Calculated properties

Compound  Space group  Functional  Volume per atom [A^3/atom]  measured
Rb₂TlUTe₄  P2/m  r²SCAN+rVV10  38.9  -
C₇H₇NO  P2₁/c  r²SCAN+rVV10  8.8  -
HgSn₂Br₆  C2/m  r²SCAN+rVV10  30.6  -
YPd₃Au₉  C2/m  r2SCAN meta-GGA  18.4  -
cupric tungstate  P2₁/c  r2SCAN meta-GGA  11.0  CuWO4 (P-1): volume = 11.10 Å³/atom (diffraction)
Cu₂PdTe₄  Imma  r2SCAN meta-GGA  24.4  -
MoNi₁₄Pt  Amm2  r2SCAN meta-GGA  11.3  -
CsTaS₃  Pnma  r²SCAN+rVV10  28.8  -
RbSi₂O₄(OH)  Pna2₁  r2SCAN meta-GGA  14.2  -
Ti₅Fe₄Sb₄  R3m  r2SCAN meta-GGA  16.9  -
HfTiTaNb  P4mm  r2SCAN meta-GGA  19.0  -
Y₂NiRuAl₄  Amm2  r2SCAN meta-GGA  18.3  -
RuRh4In5  P4/mmm  r2SCAN meta-GGA  16.4  -
Hf₄NiP  P4/mcc  r2SCAN meta-GGA  17.8  -
EuHfRh₂  P4/mmm  r2SCAN meta-GGA  19.3  -
Ca2NiIn2  C2/m  r2SCAN meta-GGA  25.1  -
MnAlTe₄  P2/m  r²SCAN+rVV10  26.8  -
Ni₂IrGe  P4/mmm  r2SCAN meta-GGA  12.3  -
cobalt digermanide  Cmce  r2SCAN meta-GGA  14.1  -
Mg₃InBi  Cmcm  r²SCAN+rVV10  24.0  -
Ba₂GaMoO₆  I4/mmm  r²SCAN+U  13.0  -
Sr3MgCu3  Cmcm  r2SCAN meta-GGA  27.0  -
BaMnWO₆  P312  r²SCAN+U  14.5  -
K₂AcPuO₆  P2₁/c  r²SCAN+U  17.1  -